| Formula | Space group | Case | Theory | Remark | Result | measured |
|---|---|---|---|---|---|---|
| AuNaSe | I4/m, #87 | - | HSE | - | calculated min. direct gap 3.27 eV | - |
| Mn4ZnS5 | R3m, #160 | - | r2SCAN+rVV10 | - | heat of formation -1.07 eV/atom | - |
| perovskite calcium manganite | Pnma, #62 | - | r2SCAN+U fit to orders | - | width of the magnon spectrum from mapping the energies of magnetic orders onto a spin model 16 meV; Curie-Weiss temperature from energy mapping -94 K; spin-wave speed c from a spin model fitted to the energies of magnetic orderings 5.7 km s⁻¹; mean-field T_N from exchange constants fitted to magnetic orderings 72 K | - |
| VNiO3 | P-1, #2 | - | r2SCAN+U | - | maximum local magnetic moment 1.65 Bohr magnetons; μ_0M_s 0.00 T; energy advantage of parallel spin alignment over the best alternative arrangement -7 meV per magnetic atom | - |
| PtRaLi | P6_3/mmc, #194 | - | r²SCAN | - | heat of formation -0.55 eV/atom | - |
| GdAgRb2Cl6 | Fm-3m, #225 | - | r2SCAN+rVV10 | the magnetic order is undecided | maximum local magnetic moment 6.93 Bohr magnetons; μ_0M_s 0.27 T; energy advantage of parallel spin alignment over the best alternative arrangement 0.0 meV per magnetic atom | - |
| KPO3 (potassium metaphosphate) | P2_12_12_1, #19 | - | r²SCAN | - | theoretical density 2.44 g/cm^3; energy relative to competing phases 10 meV per atom; cohesive energy of the solid 4.99 eV/atom | KPO3 (phase not stated): density = 2.393 g/cm³ |
| cubic dicalcium silicide | - | compare: structure | GGA-PBEsol | - | PBEsol band gap 0.47 eV | Ca2Si (Pnma): band gap = 0.9 eV (298 K) |
| ReHf2LiO8 | P2/c, #13 | - | r2SCANh | - | magnetic moment per atom 0.00 Bohr magnetons per atom | - |
| double perovskite barium manganese tungstate | - | - | r2SCAN+rVV10 | - | average volume per atom 13.7 Å³/atom | - |
| ZnCd3Se4 | I-42m, #121 | - | r2SCAN+rVV10 | - | theoretical density 5.57 g/cm^3; energy relative to competing phases 5 meV per atom; cohesive energy of the solid 2.81 eV/atom | - |
| GaNiEu | Pnma, #62 | - | r²SCAN | - | K_0 71 GPa | - |
| anti-Ruddlesden-Popper Ca4P2O | - | - | AFQMC on cohesion (against r2SCAN) | - | ΔE_coh (AFQMC − DFT) -0.20 eV/atom | - |
| CoV2B2 | Cmmm, #65 | - | GGA-PBE | - | theoretical density 6.37 g/cm^3; energy relative to competing phases 63 meV per atom; cohesive energy of the solid 6.28 eV/atom; N(E_F) 0.65 per eV per atom | - |
| GaFe6Ge | Fm-3m, #225 | - | r²SCAN | - | average volume per atom 12.1 Å³/atom | - |
| C40 titanium disilicide | - | - | GGA-PBE | - | heat of formation -0.55 eV/atom | TiSi2 (Fddd): formation enthalpy = -170.9 kJ/mol (powder, high-temperature calorimetry) |
| MgPo (magnesium polonide) | F-43m, #216 | - | r2SCAN+rVV10 | - | K_0 33 GPa | - |
| LiAlO4H4 | Pm, #6 | - | r2SCAN+rVV10 | - | heat of formation -1.80 eV/atom | - |
| Pd3Cs3S4 | Cmmm, #65 | - | r²SCAN | - | magnetic moment per atom 0.00 Bohr magnetons per atom | - |
| LuTiO3 | Pnma | - | r2SCAN fit to orders | - | width of the magnon spectrum from mapping the energies of magnetic orders onto a spin model 202 meV; Curie-Weiss temperature from energy mapping 202 K; spin-wave stiffness D from energy mapping 247 meV Å² | - |
| B2SeS | R-3m, #166 | - | HSE | - | calculated bandgap energy 2.62 eV | - |
| Mo3W3K2Te6 | Pm, #6 | - | r2SCAN+rVV10 | - | heat of formation -0.47 eV/atom | - |
| O3-NaTiO2 | R-3m | - | r2SCAN+rVV10 | - | average volume per atom 10.5 Å³/atom | - |
| Pt2LaSi | I4_1/amd, #141 | - | r²SCAN | - | theoretical density 11.58 g/cm^3; energy relative to competing phases -30 meV per atom; cohesive energy of the solid 6.22 eV/atom; N(E_F) 0.53 per eV per atom | - |